Calculations on FeRbSe<sub>2</sub>O<sub>6</sub> (space group P6<sub>3</sub>mc) with a learned potential, which relaxed it where DFT didn't yield an equilibrium volume predicted by a machine-learned interatomic potential of 16.88 Å³ per atom, a MLIP formation energy of the MLIP-relaxed structure of -1.374 eV per atom and an energy relative to competing phases after MLIP-only relaxation of 31 meV per atom.

Calculations on Al<sub>2</sub>Sr<sub>3</sub>As<sub>4</sub> (space group C2/c) with r2SCAN+rVV10 yield a cell volume per atom of 26.6 Å³ per atom.

With r2SCAN+U, we obtain for V<sub>2</sub>Mg<sub>3</sub>O<sub>5</sub> (space group R3m) a max. atomic moment of 2.20 μB, a μ_0M_s of 0.00 T and an energy of the lowest non-ferromagnetic order relative to the ferromagnetic state of -288 meV per magnetic atom.

Calculations on Cr<sub>2</sub>Tl<sub>3</sub>Cs<sub>3</sub>Se<sub>6</sub> (space group P-62m) with GGA-PBE yield a calculated energy band gap of 0.86 eV.

Calculations on Cs2CuMnCl6 (space group C2/m) with r2SCAN+U+rVV10 yield a calculated smallest direct gap of 0.69 eV.

With GGA-PBE, we obtain for ferric chloride (FeCl<sub>3</sub>) (space group R-3) a net magnetic moment μ of 0.00 μ_B/atom.

With r2SCAN+rVV10, we obtain for GeNBr (space group Cm) a net magnetic moment μ of 0.00 μ_B/atom.

With r2SCAN+U, we obtain for trirutile V<sub>2</sub>LiF<sub>6</sub> a ρ<sub>calc</sub> of 3.66 g/cm³, an energy relative to the most stable decomposition products of -25 meV per atom and a DOS at the Fermi level of 0.25 per eV per atom.

With r²SCAN, we obtain for OsNiSr<sub>2</sub>O<sub>6</sub> (space group P2<sub>1</sub>/c) a max. atomic moment of 1.71 μB, a μ_0M_s of 0.39 T, a magnitude of the spin polarisation P at the Fermi energy of 100 % and an energy of the lowest non-ferromagnetic order relative to the ferromagnetic state of 8 meV per magnetic atom.

Calculations on LaB6 (space group Pm-3m) with r²SCAN yield a net magnetic moment μ of 0.00 μ_B/atom.

Calculations on vanadium ferrite (Fe<sub>2</sub>VO<sub>4</sub>) (space group Imma) with r2SCAN+U yield a max. atomic moment of 3.71 μB, a μ_0M_s of 0.15 T and an energy of the lowest non-ferromagnetic order relative to the ferromagnetic state of -143 meV per magnetic atom. As measured, Fe2VO4 (cubic inverse spinel, Fd-3m) has a saturation moment per atom of 0.1043 μB (powder, 77 K, magnetometry).

With r²SCAN, we obtain for Be<sub>3</sub>Fe (space group Pm-3m) an energy relative to the most stable decomposition products of 12 meV per atom and a DOS at the Fermi level of 0.19 per eV per atom.